Computed values

crystal; symmetry; case; experiment; theory; remark; result
monoclinic K3TaNb2O9; Cm; -; -; DFT (r2SCAN); doubtful; hole effective mass (harmonic mean over directions) 1.506 m_0
LaSc2S4Cl; P4/mmm; -; -; DFT-PBEsol; doubtful; "relative permittivity εr (electronic contribution, averaged over directions) 6.074; long-wavelength index of refraction (isotropic average) 2.465"
orthorhombic Nb2O5; Pmmn; -; Nb2O5 (C2/c): volume = 11.91 Å³/atom (diffraction); DFT-PBEsol; -; atomic volume 14 Å3/atom
rhombohedral BSbGaAl2As5; R3m; -; -; PET-OMat-S (machine-learned potential); -; atomic volume 23 Å3/atom
trigonal Zr4Al2CN; P-3m1; -; -; PW91; doubtful: it includes the strain energy of another functional's geometry; heat of formation -0.9 eV/atom
rhombohedral In2TeS; R-3m; -; -; DFT-PBEsol; -; atomic volume 25 Å3/atom
monoclinic Ga2Al2N2AsP; P2; +1.5% equibiaxial strain in (001); -; DFT (r2SCAN); -; "largest P–ligand distance in the first coordination shell 2.325 Å; out-of-plane strain ε⊥ for the (001) orientation -1.355 %"
ZrCoP; F-43m; -; -; TASK; doubtful; CBM effective mass 2.40 m_0
trigonal MgZnO2; P3m1; -; -; RPBE; -; atomic volume 13 Å3/atom
CoFeNi2; P4mm; +2% uniaxial strain along [001]; -; DFT (r2SCAN); -; "density of states within about 0.2 eV of the Fermi energy 0.702 states/eV per atom; mean Fermi speed 3.782 10⁵ m/s; DOS spin polarization near EF -63.89 %; largest single-site spin moment (m_max) 2.912 Bohr magnetons"
WMoTe4; -; sheet, -2% biaxial strain in its plane; -; Stillinger-Weber (force field); -; lowest q = 0 optical phonon frequency ν_opt (minus sign if imaginary) 88.08 cm^-1
tetragonal HfNi2Si2; I4/mmm; +1% equibiaxial strain in (100); -; DFT-PBEsol; -; atomic volume 13 Å3/atom
cubic HgF2; Fm-3m; -; -; GW (G0W0 from PBE); -; calculated lowest direct bandgap 2.531 eV
orthorhombic SiSe2; Ibam; -; highest zone-centre phonon = 515 cm⁻¹ (bulk chain structure of edge-sharing tetrahedra, Raman); CHGNet 0.3.0+D3(BJ) (machine-learned potential); without LO-TO splitting; highest-frequency Γ mode without LO–TO splitting 427 cm^-1
tetragonal KYHf2O6; I-42m; -; -; MACE-MPA-0+D3(BJ) (machine-learned potential); -; lowest q = 0 optical phonon frequency ν_opt (minus sign if imaginary) -162.7 cm^-1
TlBiS2; R-3m; -; band gap = 0.4 eV; DFT-PBE; -; calculated lowest direct bandgap 0.505 eV